Computed values

orthorhombic TbMnO$_3$ by revPBE → unit cell dimension a 6.009 angstrom, cell length b 7.409 angstrom, unit cell dimension c 5.344 angstrom [measured: a = 5.302, b = 5.856, c = 7.401 Å (orthorhombic distorted perovskite, single crystal, 300 K, Pbnm setting, diffraction, on the paper's own axes)]
K3CdB5O10 (P21/c) by optB86b-vdW → unit cell dimension a 7.520 angstrom, cell length b 18.771 angstrom, unit cell dimension c 8.380 angstrom, beta 120.40 deg
1T-TiS$_2$ (P$\bar{3}$m1) by HSE → unit cell dimension a 3.412 angstrom, unit cell dimension c 6.523 angstrom [measured: a = 3.408, c = 5.699 Å (hexagonal layered, powder)]
Zr2SnC MAX phase (P63/mmc) by revPBE → unit cell dimension a 3.388 angstrom, unit cell dimension c 14.818 angstrom [measured: a = 3.358 Å (powder)]
HgCr$_2$S$_4$ (Fd$\bar{3}$m) by optB88-vdW → unit cell dimension a 10.328 angstrom [measured: a = 10.256 Å (normal cubic spinel, 300 K, powder XRD)]
W18O49 (P2/m) by GGA-PBE → unit cell dimension a 14.178 angstrom, cell length b 3.815 angstrom, unit cell dimension c 17.868 angstrom, beta 110.62 deg [measured: a = 18.334, b = 3.786, c = 14.044 Å (diffraction structure determination, on the paper's own axes)]
tetragonal TiRh by PBE+D3 → unit cell dimension a 2.925 angstrom, unit cell dimension c 3.375 angstrom [measured: a = 2.988, c = 3.35 Å (diffraction)]
Co2SiO4 (Pnma) by optB88-vdW → unit cell dimension a 10.114 angstrom, cell length b 5.963 angstrom, unit cell dimension c 4.848 angstrom [measured: a = 10.296, b = 5.998, c = 4.781 Å (diffraction, on the paper's own axes)]